DFT-PBEsol run on ThCr2Si2-type Pd2BaAs2 finished: lattice constant a = 4.446 Å, lattice constant c = 10.43 Å, density = 8.056 g/cm³, mean distance to the nearest neighbour = 2.725 Å, shortest distance between two atoms = 2.550 Å [lab value: a = 4.486, c = 10.315 Å (high-temperature form, ThCr2Si2 type)]
DFT-PBE run on AlGa2As3 (P3m1), bismuth substituting for arsenic (Bi_As) (next to 4 Ga), site fraction 1/12 finished: lattice constant a = 4.104 Å, lattice constant c = 10.03 Å, mean distance from the doped site to its 4 nearest neighbours = 2.668 Å, change in volume per atom = 2.950 %
DFT-PBE run on molybdenum mononitride (MoN) (P3m1), carbon substituting for nitrogen (C_N), site fraction 1/18 finished: lattice constant a = 2.876 Å, lattice constant c = 2.846 Å, mean distance from the doped site to its 6 nearest neighbours = 2.182 Å, change in volume per atom = 0.057 %
PBE+D3(BJ) run on 2H-PbI2 (P-3m1) finished: lattice constant a = 4.559 Å, lattice constant c = 6.973 Å, density = 6.100 g/cm³, mean distance to the nearest neighbour = 3.240 Å, mean spacing of the layers = 6.973 Å [lab value: a = 4.54 Å, density = 6.16 g/cm³ (2H)]
DFT-PBEsol run on SrMg2Bi2 (P-3m1) finished: lattice constant a = 4.793 Å, lattice constant c = 7.879 Å, density = 5.872 g/cm³, mean distance to the nearest neighbour = 3.026 Å, shortest distance between two atoms = 2.934 Å
DFT-PBEsol run on boron nitride (BN) (Cmc21), oxygen substituting for nitrogen (O_N), +1.6% biaxial strain in the (11-20) plane, 1/16 doping finished: lattice constant a = 2.537 Å, lattice constant b = 4.474 Å, lattice constant c = 4.273 Å, mean distance from the doped site to its 4 nearest neighbours = 1.721 Å, change in volume per atom = 0.104 %
DFT-PBEsol run on lead fluoride (PbF2) (Immm), oxygen substituting for fluorine (O_F), 12.5% O-doped, under +1.6% (110) epitaxial strain finished: lattice constant a = 4.021 Å, lattice constant b = 4.234 Å, lattice constant c = 5.988 Å, mean distance from the doped site to its 4 nearest neighbours = 2.441 Å, change in volume per atom = -1.717 %
DFT (LDA) run on WSiGe (Cmmm), tin substituting for germanium (Sn_Ge), doped with 25% tin finished: lattice constant a = 4.638 Å, lattice constant b = 8.084 Å, lattice constant c = 4.621 Å, mean distance from the doped site to its 10 nearest neighbours = 2.712 Å, change in volume per atom = 4.036 %
DFT-PBE run on KBiF6 (Ia-3), Rb substituting for K, 1 in 4 finished: lattice constant a = 10.74 Å, mean distance from the doped site to its 6 nearest neighbours = 2.848 Å, change in volume per atom = 2.326 %
DFT-PBE run on hexagonal cadmium telluride finished: lattice constant a = 4.676 Å, lattice constant c = 7.665 Å [lab value: a = 4.57, c = 7.47 Å]
DFT-PBEsol run on GaMnNi2, (100) surface slab, film thickness ca. 8 Å, Miller indices {110} referred to the underlying tetragonal lattice finished: lattice constant a = 3.731 Å, lattice constant b = 6.663 Å, mean distance to the nearest neighbour = 2.441 Å, height between the outermost atoms = 5.781 Å
DFT (r2SCAN) run on fcc copper, substitutional niobium (Nb_Cu), site fraction 1/27 finished: lattice constant a = 3.612 Å, mean distance from the doped site to its 12 nearest neighbours = 2.594 Å, change in volume per atom = 2.845 %
DFT-PBEsol run on CuCsO (Cmcm) finished: lattice constant a = 5.889 Å, lattice constant b = 10.36 Å, lattice constant c = 4.959 Å [lab value: a = 5.899, b = 10.238, c = 5.086 Å (diffraction, on the paper's own axes)]
DFT (r2SCAN) run on GaAlS2Te (Imm2), iodine substituting for tellurium (I_Te) (next to 2 Ga), site fraction 1/6 finished: lattice constant a = 7.100 Å, lattice constant b = 7.353 Å, lattice constant c = 10.08 Å, mean distance from the doped site to its 2 nearest neighbours = 2.648 Å, change in volume per atom = 1.903 %
DFT-PBEsol run on vacancy-ordered double perovskite rubidium hexaiodoplatinate, chlorine substituting for iodine (Cl_I), site fraction 1/24 finished: lattice constant a = 11.12 Å, mean distance from the doped site to its nearest neighbour = 2.373 Å, change in volume per atom = -0.847 %
PBE+D3(BJ) run on Mo2S3Te (P3m1) finished: lattice constant a = 3.229 Å, lattice constant c = 12.44 Å